First-principles data

[PBEsol+DMFT] CaRhSiN (space group P4/nmm), (100) surface, 3.9 Å film: max. long-lived d moment (PM state) = 0.000 μB, maximum equal-time d-shell moment = 0.969 μB
[r2SCAN] Al4GaNP4 (space group Imm2): m_e* = 0.24 m_0
[SevenNet-l3i5 (machine-learned potential)] TaCu₂Al (space group P4mm): V/N = 14 Å³ per atom
[r²SCAN+SOC] molybdenum dinitride (space group P6̄m2), (112̄0) surface, 11.5 Å film: surface energy per unit area = 3.3 J/m2
[PBEsol] Hf₂ScPt₂Ag₃ (space group Amm2): V/N = 18 Å³ per atom
[SevenNet-l3i5 (machine-learned potential)] YH₂Cl (space group P6/mmm), Vac_{Cl} (q = 0), 32-atom cell, from the pure elements: E_form = 3.5 eV
[HSE06] Mg₂SiGeO₆ (space group C2/m): mean separation ⟨d⟩ between silicon and its 6 closest neighbors = 1.810 Å, mean separation ⟨d⟩ between germanium and its 6 closest neighbors = 1.889 Å
[PBEsol+DMFT] barium manganese fluoride (space group Cmc2₁), (010) surface, 15.1 Å film (remark: not the ground state): max. long-lived d moment (PM state) = 4.917 μB, maximum equal-time d-shell moment = 4.925 μB
[PBEsol] KAg3Te2 (space group C2/m), (110) surface, 8.6 Å film: ionization energy = 4.0 eV
[PBEsol] La₂BiSbO₄Te₂ (space group Amm2): E_f = -2.0 eV/atom
[PET-OMAD-S (machine-learned potential)] potassium iodide (space group Fm3̄m): V/N = 43 Å³ per atom [experiment: volume = 43.78 Å³/atom (diffraction)]
[DD-r²SCANH] Cu₂SnCl₆ (space group R3): calculated electronic gap between occupied and empty levels = 2.837 eV